Simulation summary

[r2SCAN+rVV10] Li4Rb2O3 (C2/m): E_f = -1.60 eV per atom
[r2SCAN+rVV10] RbCsO (F-43m): E_f = -1.12 eV per atom
[PBE] U3Sb2N2 (I4/mmm): largest local moment = 2.56 Bohr magnetons, μ_0M = 0.48 T, absolute value of the spin polarization at E_F = 99 %, FM stabilisation energy against the most favourable competing order = 56 meV per magnetic atom
[r2SCAN] TiFe2Ni (F-43m): theoretical density = 7.28 g/cm³, energy relative to competing phases = 118 meV atom⁻¹, cohesive energy per atom = 4.81 eV per atom, electronic DOS g(E_F) = 0.88 per eV per atom
[r2SCAN] NbLiB3 (R-3m): theoretical density = 4.20 g/cm³, cohesive energy per atom = 5.90 eV per atom, electronic DOS g(E_F) = 0.24 per eV per atom
[r2SCAN+rVV10] LiReO4 (P31c): calculated smallest direct band-gap energy E_g,dir = 4.92 eV
[PBE] L21 AlMnRh2: cell volume per atom = 13.8 Å^3/atom
[r2SCAN] cobalt disulfide (Pa-3): theoretical density = 4.84 g/cm³, energy relative to competing phases = -29 meV atom⁻¹, cohesive energy per atom = 4.01 eV per atom, electronic DOS g(E_F) = 0.32 per eV per atom; vs observed: density = 4.82 g/cm³ (cattierite, natural mineral, minor Ni and Fe)
[r2SCAN] L12 YPd3 (Pm-3m), (110) surface: workfunction = 4.02 eV
[r2SCAN+rVV10] ThB4H16 (I422): theoretical density = 3.19 g/cm³, energy relative to competing phases = -76 meV atom⁻¹, cohesive energy per atom = 3.53 eV per atom; vs observed: ThB4H16 (P43212): density = 2.53 g/cm³
[r2SCAN+U] VLaLiO4 (P4/nmm): theoretical density = 5.31 g/cm³, energy relative to competing phases = 69 meV atom⁻¹
[r2SCAN] ZnCr3C (R-3m): calculated E_g = 0.00 eV
[r2SCAN] MgK2C4 (P42/nnm): calculated smallest direct band-gap energy E_g,dir = 4.34 eV
[G0W0 with spin-orbit coupling] calcium tungstate (I41/a): calculated E_g = 6.52 eV
[PBE] MnSrLi3N3 (R-3): theoretical density = 3.63 g/cm³, energy relative to competing phases = -15 meV atom⁻¹, cohesive energy per atom = 3.91 eV per atom
[r2SCAN+rVV10] Zn2SiS4 (I-42m): calculated E_g = 3.49 eV
[r2SCAN] Fe2MnP2 (I4/mmm): largest local moment = 4.13 Bohr magnetons, μ_0M = 0.71 T, absolute value of the spin polarization at E_F = 26 %, FM stabilisation energy against the most favourable competing order = 93 meV per magnetic atom
[r2SCAN] sodium ditungstate (I4/mmm): theoretical density = 6.09 g/cm³, energy relative to competing phases = 154 meV atom⁻¹, cohesive energy per atom = 5.64 eV per atom
[r2SCAN] VLiF3 (R3c): theoretical density = 3.53 g/cm³, energy relative to competing phases = 23 meV atom⁻¹, cohesive energy per atom = 4.85 eV per atom
[the Hubbard-I limit (on PBEsol, with multiplets scaled to measurement)] EuLuO4H2 (P21/m): Ln valence from DFT+Hubbard-I = 3, energy to transfer an electron from the filled bands into the 4f shell = 3.5 eV
[HSE06] VZnTlO4 (R3): calculated smallest direct band-gap energy E_g,dir = 4.61 eV
[r2SCAN] Tc3Cr3La5O18 (P1): E_f = -2.82 eV per atom
[r2SCAN+rVV10] Ni3Te2 (P21/m) (remark: the magnetic order is undecided): largest local moment = 0.16 Bohr magnetons, μ_0M = 0.04 T, absolute value of the spin polarization at E_F = 23 %
[r2SCAN] NiBaGe (Pnma): cell volume per atom = 25.2 Å^3/atom; vs observed: volume = 25.03 Å³/atom (293 K, diffraction)